DFT results

Crystal  Space group  Method  Remark  Result  experiment
tetragonal PbCd2Zr  P4/mmm, #123  isotropic Eliashberg theory in PBEsol  -  superconducting temperature by isotropic Eliashberg theory 0.2 K  -
trigonal Al5CuLi3  P-3m1, #164  r²SCAN  -  width of the hyperbolic range of photon energy 0.00 eV; chroma C* 1; lightness L* 88; redness a* -1; yellowness b* 0.00; least plasma energy over polarisations 4.05 eV  -
rhombohedral ZrNBr  R-3m, #166  r²SCAN+D4  -  volume 18.9 Å³ per atom  ZrNBr (Pmmn): volume 21.37 Å³/atom (diffraction)
Ba2HfS4  I4/mmm  r²SCAN+rVV10 with independent particles and HSE06's gap  -  electronic permittivity by independent particles 6.11; spread of the onset of absorption between polarisations 0.93 eV; limiting solar efficiency of a film 500 nm thick 17.1 %; absorption coefficient at 589 nm 1.49 per μm  -
hexagonal Zn2MgBN3  P6_3mc, #186  r²SCAN+rVV10  -  net magnetic moment 0.00 μB per atom  -
rhombohedral BaCsF3  R-3, #148  r²SCAN  -  formation energy -3.57 eV per atom  -
cubic ZrCdF6  Fm-3m, #225  r²SCAN  without LO-TO splitting  highest zone-center phonon frequency 645 cm⁻¹  -
orthorhombic Rh2RbH7  Cmmm, #65  r²SCAN+rVV10  -  density 5.44 g/cm³; energy above competing phases 40 meV/atom; cohesive energy 3.02 eV/atom; states at Fermi level 0.15 per eV per atom  -